Computed values

In the lab, Al2 Ga1 N3 (alloy, P63mc) shows a refractive index of 2.174 (film, in the basal plane, prism coupling at 632.8 nm). According to HSE06+BSE, orthorhombic Al2 Ga1 N3 [Imm2] (uniaxial strain ∥ [001]: +1.5%) has a refractive index at 589 nm including excitonic effects of 2.331.
According to vdW-DF, cubic ordered Hf₀.₅Zr₀.₅Pd₂ [F4̄3m] has a formation energy of -0.45 eV/atom.
According to r²SCAN+D3(BJ)-ATM, wolframite indium tantalate has a formation energy of -2.65 eV/atom.
According to GGA-PBEsol, hexagonal Ba1 Cd1 O1 Se1 [P6₃mc] ((0001) biaxial strain, ε = -0.75%) has a ΔE vs. the undeformed cell of 0.887 meV atom⁻¹ and an average in-plane stress (tensile positive) of -0.718 GPa.